{"formula": "InGaS3", "sg": "R3c", "case": "(11-20) surface, 6.4 Å film", "xc": "optB88-vdW", "conduction band minimum below the vacuum level [eV]": 5.33}
{"formula": "ordered AgBr0.25Cl0.25I0.5", "sg": "I4mm", "case": "2D form, thickness 1 layer", "xc": "PBE+D3(BJ)", "remark": "doubtful", "conduction band minimum below the vacuum level [eV]": 4.46}
{"formula": "ordered In0.5Ga0.5S", "case": "neutral S vacancy (V(S)) (next to 3 In) in a sheet, supercell of 36 atoms", "xc": "HSE06 hybrid DFT", "remark": "doubtful", "conduction band minimum below the vacuum level [eV]": 4.27}
{"formula": "Ga2AlAs3", "sg": "P3m1", "case": "(11-20) surface plane, d_slab = 4.1 Å", "xc": "DFT (PBE)", "conduction band minimum below the vacuum level [eV]": 3.64}
{"formula": "alpha-MoTe2", "case": "2D form, thickness 1 layer", "xc": "DFT-LDA", "conduction band minimum below the vacuum level [eV]": 3.90, "measured": "MoTe2 (P63/mmc): electron affinity 4.14 eV (film, 5.6 nm, UPS valence edge combined with the Tauc gap)"}
{"formula": "diamond cubic Si", "case": "(0 0 1) surface plane, hydrogen-terminated film, 6.8 Å thick", "xc": "DFT-LDA", "conduction band minimum below the vacuum level [eV]": 3.83}
{"formula": "ordered GaSe0.5S0.5", "sg": "P3m1", "case": "2D form, thickness 1 layer", "xc": "revPBE+D3", "remark": "doubtful", "conduction band minimum below the vacuum level [eV]": 3.57}
{"formula": "AuYS2", "sg": "P3m1", "case": "(11-20) surface plane, d_slab = 8.8 Å", "xc": "DFT (PBE)", "conduction band minimum below the vacuum level [eV]": 3.48}
{"formula": "NaLaTi2O6", "sg": "I-42m", "case": "(1 0 0) surface plane, d_slab = 8.2 Å", "xc": "DFT (PBE)", "conduction band minimum below the vacuum level [eV]": 3.92}
{"formula": "Bi2Sb2SeTeS4", "case": "sheet", "xc": "PBE0@PBE", "remark": "doubtful", "conduction band minimum below the vacuum level [eV]": 4.29}
{"formula": "beta-GaAlO3", "sg": "C2/m", "case": "(1 0 0) surface plane, d_slab = 17.7 Å", "xc": "HSE06@PBE", "conduction band minimum below the vacuum level [eV]": 3.43}
{"formula": "zinc-blende TiC", "sg": "F-43m", "case": "(110) surface, 8.4 Å film", "xc": "DFT (PBE)", "conduction band minimum below the vacuum level [eV]": 3.33}
{"formula": "ZrSnS2Se2", "sg": "Pm", "case": "2D form, 2-layer slab", "xc": "r2SCAN meta-GGA", "remark": "doubtful: the smearing may have much effect on the result", "conduction band minimum below the vacuum level [eV]": 6.38}
{"formula": "ScAlO3 perovskite", "case": "(0 0 1) surface plane, d_slab = 9.8 Å", "xc": "DFT (PBEsol)", "conduction band minimum below the vacuum level [eV]": 2.79}
{"formula": "ordered Al0.25Ga0.75N", "sg": "Cm", "case": "(0 1 0) surface plane, d_slab = 7.9 Å", "xc": "DFT-LDA", "conduction band minimum below the vacuum level [eV]": 3.99}
{"formula": "Cd2PCl", "sg": "P3m1", "case": "(11-20) surface plane, d_slab = 6.4 Å", "xc": "r2SCAN meta-GGA", "conduction band minimum below the vacuum level [eV]": 4.10}